Computed values

Compound & Symmetry & System & Method & Remark & Result & experiment \\
\hline
tetragonal CaGeNi & P4/nmm & - & DFT-LDA & - & DOS near E_F (about ±0.2 eV) 0.724 states/eV per atom & - \\
Y4FeRuNi2 & I4/mmm & -2.25% biaxial strain in the (110) plane & r²SCAN+rVV10 & - & DOS near E_F (about ±0.2 eV) 0.380 states/eV per atom; E(ε) − E(0) 12.77 meV atom⁻¹; average in-plane normal stress (+ tensile, − compressive) -4.981 GPa & - \\
trigonal F6InNaZr & P312 & - & r²SCAN & - & m_h* (harmonic average over directions) 1.996 m_e & - \\
rhombohedral ordered Mg0.25Zn0.75Se0.75Te0.25 & R3m & - & optB88-vdW & doubtful: it includes the strain energy of another functional's geometry & ΔH_f -0.78 eV per atom & - \\
tetragonal AlHg3La & I4mm & - & MACE-MPA-0 (machine-learned potential) & - & B_0 61 GPa & - \\
rhombohedral O6SbScZn2 & R3 & - & MACE-MPA-0 (machine-learned potential) & - & stiffness matrix element C44 67.29 GPa; VRH Poisson's ratio 0.302; longitudinal sound velocity v_l (polycrystalline) 6.699 km/s; polycrystalline transverse sound velocity 3.566 km/s; Debye temperature (elastic) 525.5 K & - \\
tetragonal N2SiZn & I-42d & - & SOGGA & - & B_0 214 GPa & - \\
monoclinic S4Se4Sn2TaZr & C2/m & - & HSE & doubtful: it includes the strain energy of another functional's geometry & ΔH_f -0.81 eV per atom & - \\
cubic Na3Sb & - & +1% uniaxial strain along [001] & vdW-DF-cx & - & E(ε) − E(0) 0.104 meV atom⁻¹; σ (uniaxial, tension positive) 0.108 GPa & - \\
rhombohedral Ge2S3 & R-3m & - & rev-vdW-DF2 & - & volume per atom 19.6 Å^3/atom & - \\
tetragonal FrO4TaTl2 & I-42m & - & HISS & without LO-TO splitting & highest Γ-point phonon frequency 861 cm⁻¹ & - \\
CaF2-type NiSi2 & - & +2% biaxial strain in the (001) plane & r²SCAN & - & lowest ω_opt(Γ) (< 0 if imaginary) 305.7 cm⁻¹; phonon resistivity ρ_ph perpendicular to c at T = 300 K 11.05 uOhm cm; c-axis electron-phonon resistivity at 300 K 12.62 uOhm cm; EPC constant λ 0.279; electronic MFP λ_e (T = 300 K) 13.87 nm & unstrained NiSi2 (Fm-3m): resistivity 50 μΩ cm (295 K), resistivity 50 μΩ cm (approximate) \\